With r²SCAN, we obtain for face-centered cubic Ru an electronic DOS in a window of about ±0.2 eV centered on the Fermi energy of 1.069 states/eV per atom and a mean Fermi velocity ⟨v_F⟩ of 6.922 10⁵ m/s.
With WC, we obtain for the (001) surface of CoNiSi4 in C2/m (12.8 Å film) an electronic DOS in a window of about ±0.2 eV centered on the Fermi energy of 0.356 states/eV per atom.
Calculations on Hg substituting for Sb in SbVS4 in P-6m2 (1 in 4) with LDA (remark: doubtful) yield a cell spin magnetic moment of 0.180 Bohr magnetons.
With GGA-PBE, we obtain for a (110)-oriented surface of L10-ordered GaMn (5.8-Å-thick slab) a γ_surf of 1.43 J m⁻².
Calculations on a (11-20)-oriented surface of wurtzite InN (5.3-Å-thick slab) with GGA-PBEsol yield a CBM depth below vacuum of 4.87 eV. Experiment gives InN (P63mc) an electron affinity of 5.8 eV (approximate).
Calculations on zinc-blende GaAs in F-43m with PET-MAD-S 1.6 (machine-learned potential) yield a Hill shear modulus of 40.75 GPa, a VRH-averaged elastic modulus E of 100.5 GPa, an elastic tensor component C11 of 100.5 GPa, an elastic tensor component C12 of 43.85 GPa, an elastic tensor component C44 of 51.97 GPa and a VRH Poisson's ratio of 0.233. In experiments on it, the shear modulus is 46.6 GPa, the Young's modulus is 120 GPa (zincblende), the C11 is 118.1 GPa, the C12 is 53.8 GPa (cubic, single crystal), the C44 is 59.4 GPa (at room temperature, on a single crystal) and the Poisson's ratio is 0.29 (sphalerite).
Calculations on a two-dimensional structure of 3R-MoS2 in No. 160 (2L) with LDA (remark: doubtful) yield a CBM depth below vacuum of 4.40 eV. Experimentally, MoS2 (P63/mmc) has an electron affinity of 4 eV.
Calculations on PtNiGe2 in Pmc21 with GGA-PBE yield an electronic DOS in a window of about ±0.2 eV centered on the Fermi energy of 0.302 states/eV per atom.
Calculations on Si incorporated on the Ge sublattice in SnGe in No. 12 (biaxial ε_∥ = +4.5% on (010), 16.7% Si) with GGA-PBEsol yield an electronic DOS in a window of about ±0.4 eV centered on the Fermi energy of 0.429 states/eV per atom.
With LDA, we obtain for the (100) surface of TiGaSb in Fdd2 (3.9 Å film) a γ_surf of 1.35 J m⁻².
Calculations on IrRu in No. 123 with GGA-PBE yield an electronic DOS in a window of about ±0.4 eV centered on the Fermi energy of 0.965 states/eV per atom.
Calculations on Pb2SeTe in No. 99 with PET-MAD-S 1.6 (machine-learned potential) yield a V/N of 33.0 Å³/atom.